Computed values

## orthorhombic InAg₄Au (100) surface (space group Cmmm, no. 65), 4.1-Å-thick slab
r2SCAN meta-GGA results
remark: doubtful: the k-mesh, or the interpolation on it, may be too coarse
work function: 4.22 eV

## α-V₂Zn₃O₈, Fe_V defect, substitution level 1/4
WC results
computed gap between filled and empty levels: 0.193 eV

## monoclinic Cd₂ZnAu₆Mg₃Ba₃ (space group C2, no. 5)
DFT-LDA results
remark: doubtful: it includes the strain energy of another functional's geometry
formation energy: -0.51 eV/atom

## tetragonal ordered Hf₀.₅Ti₂.₅ZrO (space group I4/mmm, no. 139)
DFT (PBEsol) results
formation energy: -1.13 eV/atom

## tetragonal Co₂La₂Mg (space group P4/mbm, no. 127), Rh_Co defect, substitution level 1/12
optB88-vdW results
remark: doubtful: it includes the strain energy of another functional's geometry
substitution energy: -0.52 eV

## orthorhombic ordered Cd₀.₅Zn₀.₅Te (110) surface (space group Pmc2₁, no. 26), 3.8-Å-thick slab
DFT (PBEsol) results
ionization potential: 5.39 eV

## orthorhombic PdSr₃P₄ (space group Immm, no. 71), Ca_Sr defect (8-fold site), substitution level 1/12
r2SCAN meta-GGA results
substitution energy: 0.21 eV

## tetragonal Sn₄In₂PdSr₂ (space group I4/mmm, no. 139), Ba_Sr defect, substitution level 1/8
r2SCAN meta-GGA results
density of states within about 0.4 eV of the Fermi level: 0.467 states/eV per atom

## tetragonal Ir₃Si (101) surface (space group I4/mcm, no. 140), 6.6-Å-thick slab
vdW-DF2 results
work function: 5.13 eV

## hexagonal CrTaB₄ (11-20) surface (space group P6/mmm, no. 191), 4.6-Å-thick slab
r2SCAN meta-GGA results
remark: doubtful: it includes the strain energy of another functional's geometry
surface energy: 3.00 J/m2

## tetragonal HgPd₅Se (space group P4/mmm, no. 123), Cl_Se defect, substitution level 1/4
HSEsol results
density of states within about 0.4 eV of the Fermi level: 0.266 states/eV per atom

## monoclinic SrN (110) surface (space group C2/m, no. 12), 9.0-Å-thick slab
DFT-LDA results
work function: 2.43 eV

## Zr4RuPd (space group P4/mmm), neutral Zr vacancy (13-fold site), 24-atom cell, from the pure elements
r2SCAN meta-GGA results
formation energy: 3.93 eV

## tetragonal CuAg₉ (110) surface (space group P4/m, no. 83), 4.5-Å-thick slab
r2SCAN meta-GGA results
remark: doubtful: the k-mesh, or the interpolation on it, may be too coarse
work function: 4.07 eV

## WRu2Si, (110) film, about 8 Å thick (on the ordered crystal's own axes), with Co for the outermost Ru
optPBE-vdW results
work function: 4.71 eV

## orthorhombic Ag₃Cl₄F₂ (space group Imm2, no. 44)
rev-vdW-DF2 results
density of states within about 0.4 eV of the Fermi level: 0.651 states/eV per atom

## Pb2CdSeTe2 (space group Imm2), (010) surface, 12.4 Å film
MS-PBEl results
computed smallest direct gap: 0.300 eV

## cubic CrCs₂F₆ (110) surface (space group Fm-3m, no. 225), 6.3-Å-thick slab
r2SCAN meta-GGA results
remark: doubtful: the cells may differ in a second way, such as a distortion that only some of them made, so their differences needn't come from the stated change
mean distance to the nearest neighbour: 2.088 Å
shortest distance between two atoms: 1.788 Å

## Bi2Ge2O7 (space group C2/m)
HSE12 results
computed smallest direct gap: 3.504 eV

## IrAlF6 (space group R-3), (10-10) surface, 7.1 Å film
HSE06 hybrid DFT results
ionization potential: 8.20 eV

## wurtzite CdTe
optB86b-vdW results
computed widest gap near the Fermi level: 0.593 eV
computed gap between filled and empty levels: 0.593 eV
observed: CdTe (wurtzite, P63mc): band gap 1.53 eV (nanostructure, micro-photoluminescence)

## tetragonal Pb₂Pt₅Hf (space group I4/mmm, no. 139)
HSE06 hybrid DFT results
transverse speed of sound in a polycrystal: 1.377 km/s
elastic Debye temperature: 176.6 K

## GdVO3 (space group Pnma), (001) surface, 5.3 Å film
DFT (PBEsol) results
remark: not the ground state
work function: 3.18 eV

## tetragonal PbCsCl₂Br (100) surface (space group P4/mbm, no. 127), 7.7-Å-thick slab
SCAN+rVV10 results
remark: doubtful: it includes the strain energy of another functional's geometry
surface energy: 0.18 J/m2